Simulation summary

Compound	Symmetry	System	Method	Remark	Result	experimental value
orthorhombic In2AsPS6	Imm2, No. 44	-	PBEsol	-	mean atomic volume 23.3 Å^3/atom	-
trigonal BaIrGeO6	P312, No. 149	+2% biaxial strain in the (0001) plane	LDA+SOC	-	magnetic moment per atom 0.08 Bohr magnetons per atom	-
KMgBiF6	P312	at 3 GPa	TASK	-	calculated lowest direct bandgap 6.314 eV	-
orthorhombic C2N2Se3	Pnma, No. 62	-	evGW@r2SCAN	-	calculated energy gap 4.50 eV	-
Sc4Ir3Pd	Cmmm	-	r2SCAN	-	formation energy -1.10 eV/atom	-
triclinic C10H2F4O2Se	P-1, No. 2	-	HSEsol	-	calculated lowest direct bandgap 4.072 eV	-
orthorhombic La4PTe3	Cmmm, No. 65	-	HSE12s	-	mean atomic volume 32.3 Å^3/atom	-
L12 Mn3Ge	Pm-3m, No. 221	+0.8% biaxial strain in the (111) plane	WC	-	density of states within about 0.2 eV of the Fermi energy 1.154 states/eV per atom; average vF 1.373 10⁵ m/s; spin polarization near EF -57.83 %; largest single-site spin moment (m_max) 2.364 μB	unstrained Mn3Ge (Pm-3m): ordered moment = 0.87 μB (powder, for Mn, saturation magnetisation per Mn)
tetragonal LaGaO	P4/nmm, No. 129	-	PBEsol	-	ρ 5.832 g/cm3; mean nearest-neighbour distance 2.545 angstrom; lattice constant a 3.942 angstrom; cell length c 8.232 angstrom; average distance from the Ga site to its 4 nearest neighbors 2.975 angstrom	-
monoclinic Ti3Se5	C2/c, No. 15	+1.2% uniaxial strain along [010]	PET-OMat-S (machine-learned potential)	-	energy relative to the unstrained structure 0.867 meV/atom; applied uniaxial stress (σ > 0 for tension) 1.141 GPa	-
rhombohedral Ca4Se3	R-3m, No. 166	+1.5% biaxial strain in the (11-20) plane, other dimensions held	r2SCAN	-	calculated energy gap 0.00 eV	-
monoclinic ZnTa2O6	C2, No. 5	+2.4% biaxial strain in the (001) plane, other dimensions held	HSE06	-	calculated energy gap 5.28 eV	unstrained ZnTa2O6 (Pbcn): band gap = 4.36 eV
face-centered cubic Au	-	-	r2SCAN	-	mean atomic volume 17.6 Å^3/atom	volume = 16.88 Å³/atom (293 K, diffraction)
C8H8Br4	P21/c	-	HSE06+D3	-	shortest bond length from H to its first coordination sphere 1.088 angstrom; maximum first-shell bond length around hydrogen 1.097 angstrom	-
rhombohedral Ti2Pt3Rh3	R-3m, No. 166	on the lattice of Ti2Zn3Rh3	LDA	-	density of states within about 0.2 eV of the Fermi energy 0.567 states/eV per atom	-
TiNi2Al5	P2/m	-	MACE-MPA-0 (machine-learned potential)	-	bulk modulus 118 GPa	-
CsTl2TaSe4	I-42m	-	PET-OMat-S (machine-learned potential)	without LO-TO splitting	highest optical phonon frequency at Γ 265 cm^-1	-
tetragonal Rh2CoSn	I4/mmm, No. 139	-	PBEsol	-	magnetic moment per atom 0.55 Bohr magnetons per atom	saturation moment per atom = 0.61 μB
Ir2Ga2Sn	P-3m1	-	HSE12	-	calculated energy gap 0.00 eV	-
tetragonal WRu3CoSi5	P4mm, No. 99	-1.2% biaxial strain in the (001) plane	HSE12s	-	mean atomic volume 11.9 Å^3/atom	-
tetragonal Ta2W2Ir	I4/mmm, No. 139	-	PET-OMat-S (machine-learned potential)	-	bulk modulus 259 GPa	-
Pb4CdS4Se	R3m	-	OFR2	doubtful: it includes the strain energy of another functional's geometry	formation energy -0.64 eV/atom	-
rhombohedral Zn3InAlSe6	R3, No. 146	-	evGW0@PBEsol	-	calculated energy gap 2.45 eV	-
alpha-NaCoO2	-	-0.5% uniaxial strain along [1-100]	PBEsol	-	mean atomic volume 9.3 Å^3/atom	-
Ca3Re2O7	I4/mmm	-	r2SCAN+rVV10	doubtful: it includes the strain energy of another functional's geometry	formation energy -2.35 eV/atom	-
triclinic C10H12N2O8S2	P-1, No. 2	-	PET-OMat-S+D3(BJ) (machine-learned potential)	-	mean atomic volume 10.3 Å^3/atom	volume = 10.53 Å³/atom (diffraction)
tetragonal K2BrI	P4/mmm, No. 123	-	WC+SOC	-	calculated energy gap 3.79 eV	-
orthorhombic Sc2Ti2BiSb	Cmmm, No. 65	-	MACE-MPA-0 (machine-learned potential)	-	mean atomic volume 21.5 Å^3/atom	-
trigonal InAlWS6	P-31c, No. 163	-	LDA	doubtful: it includes the strain energy of another functional's geometry	formation energy -0.65 eV/atom	-
monoclinic Ge2S2SeTe	Cm, No. 8	-	r2SCAN+rVV10	-	formation energy -0.14 eV/atom	-
Cs2GaInI6	P4/mmm	-	vdW-DF-cx	-	density of states within about 0.2 eV of the Fermi energy 0.233 states/eV per atom	-
tetragonal Nb2Co4AlGa	P4/mmm, No. 123	P4/mmm order with 100% unlike pairs	OFR2	-	density of states within about 0.4 eV of the Fermi energy 0.289 states/eV per atom; spin polarization near EF 86.32 %; largest single-site spin moment (m_max) 1.057 μB	-